At the RPBE level, WZrGe in Ima2 shows a volume of 18 Å³/atom.

At the r²SCAN level, Nb₄Ta₂HfN₇ in C2/m shows a volume of 11 Å³/atom.

At the r²SCAN level, TiSiC₂ in P3m1 shows a volume of 12 Å³/atom.

At the GGA-PBEsol level, cubic perovskite potassium cadmium trifluoride shows a volume of 17 Å³/atom. When KCdF3 (Pnma) is measured, the volume is 16.13 Å³/atom (diffraction).

At the PBE+D3(BJ) level, WTaS₃Se in P3m1 (+1% biaxial strain in the (0001) plane) shows a volume of 19 Å³/atom.

According to LDA, Sn₂Si₂CGe₃ in Amm2 (+1% uniaxial strain along [010]) has a volume of 21 Å³/atom.

At the LDA level, CuAu-I ordered Ga₀.₅In₀.₅As in P-4m2 shows a volume of 25 Å³/atom.

At the MACE-MPA-0 (machine-learned potential) level, Ba6TiSiO10 in I-42m shows a volume of 18 Å³/atom.

At the LDA level, InTiF4 in P-43m shows a volume of 21 Å³/atom.

At the PET-OMat-S (machine-learned potential) level, δ-molybdenum mononitride in P6₃mc (-3% uniaxial strain along [0001]) shows a volume of 10 Å³/atom. In experiments on unstrained MoN (P63mc), the volume is 10.01 Å³/atom (diffraction).

According to LDA, Bi5SbAs6 in Cm has a volume of 27 Å³/atom.

At the r2SCAN+rVV10 level, InGa3S4 in P3m1 (+1% biaxial strain in the (0001) plane) shows a volume of 23 Å³/atom.

According to GGA-PBE, SnSi₂ in P6/mmm has a volume of 20 Å³/atom.

At the GGA-PBE level, copper tantalum telluride in P-43m shows a volume of 27 Å³/atom.

According to GGA-PBE, selenium(IV) oxide in P4₃2₁2 has a volume of 17 Å³/atom. Experimentally, SeO2 (P42/mbc) has a volume of 14.75 Å³/atom (286 K, diffraction).

According to GGA-PBEsol, Sb₂B₃N₅ in R3m (-1% uniaxial strain along [0001]) has a volume of 9 Å³/atom.

At the GGA-PBEsol level, ScLaS₂Cl₂ in R3m (at 6 GPa) shows a volume of 21 Å³/atom.

At the MACE-MPA-0 (machine-learned potential) level, Pd₃Au in I4/mmm shows a volume of 16 Å³/atom.

According to GGA-PBE, cubic cadmium(II) sulfide in F-43m has a volume of 26 Å³/atom. Measurements on it find a volume of 24.81 Å³/atom (diffraction).

At the MACE-MPA-0 (machine-learned potential) level, Ga₄NP₂As in R3m shows a volume of 19 Å³/atom.

At the GGA-PBE level, HfZnO₃ in R3c shows a volume of 12 Å³/atom.

According to PET-OMat-S (machine-learned potential), Si₄C₃Ge in P6₃mc (-1.5% uniaxial strain along [0001]) has a volume of 13 Å³/atom.

According to SevenNet-l3i5 (machine-learned potential), ordered Mg₀.₂₅Zn₀.₇₅O in Pm has a volume of 12 Å³/atom.

At the PBE+D3(BJ) level, NbMoSe3S in P3m1 (-1.5% biaxial strain in the (0001) plane) shows a volume of 19 Å³/atom.

According to PET-OMAD-S (machine-learned potential), Cu6Ir3Pt in P-6m2 (-2.4% biaxial strain in the (0001) plane) has a volume of 12 Å³/atom.

According to LDA, cesium tetrachlorocuprate(II) in I4/mmm has a volume of 27 Å³/atom. Experiment gives Cs2CuCl4 (Pnma) a volume of 32.88 Å³/atom (diffraction).

At the MACE-MPA-0 (machine-learned potential) level, FePtNi2 in Pmmm shows a volume of 13 Å³/atom.

At the PBEsol+D3(BJ) level, antiperovskite Na₃OCl (-1% biaxial strain in the (111) plane) shows a volume of 17 Å³/atom. Experiment gives unstrained Na3OCl (Pm-3m) a volume of 18.18 Å³/atom (diffraction).

At the GFN1-xTB (tight binding) level, ordered Si₀.₅Sn₀.₅ in P6₃mc (-1% uniaxial strain along [1-100]) shows a volume of 27 Å³/atom.

At the PBE+U level, Al₄Cr₂O₉ in Pbam shows a volume of 11 Å³/atom.

At the SevenNet-l3i5 (machine-learned potential) level, lanthanum orthotantalate in P-4m2 (at 2.5 GPa) (remark: doubtful) shows a volume of 12 Å³/atom. As measured, LaTaO4 (Cmc21) at ambient pressure has a volume of 13.70 Å³/atom (diffraction).

At the WC level, PtAgCuTa in Pmmm shows a volume of 16 Å³/atom.